DFT results

1. sodium nickel fluoride (Na3NiF6) (P21/c): r2SCAN volume per atom 12.0 Å3/atom; vs experimental value: volume 12.11 Å³/atom (diffraction)
2. C6H8N4S (C2/c): r2SCAN+rVV10 volume per atom 9.3 Å3/atom; vs experimental value: volume 9.95 Å³/atom (293 K, diffraction)
3. Si28C3O (I-43m), no spin: B3LYP volume per atom 17.9 Å3/atom
4. cobalt sulfide (CoS) (F-43m): r2SCAN volume per atom 17.7 Å3/atom; vs experimental value: CoS (P63/mmc): volume 12.66 Å³/atom (diffraction)
5. Pt2GeBi3 (Pm): r2SCAN volume per atom 24.6 Å3/atom
6. holmium nickel silicide (HoNi5Si2) (Immm): r2SCAN volume per atom 13.0 Å3/atom
7. SnIn8Mg15P8N32 (P1): r2SCANh volume per atom 11.9 Å3/atom
8. rutile SnO2 (P42/mnm): r2SCAN volume per atom 12.1 Å3/atom; vs experimental value: volume 11.92 Å³/atom (diffraction)